Computed values

* C$_{6}$H$_{16}$ClN [P31c, #159], at 2 GPa: r2SCAN+D3(BJ) volume 7.5 Å³/atom; vs measured: C6H16ClN (P31c) at ambient pressure: volume = 8.60 Å³/atom (120 K, diffraction)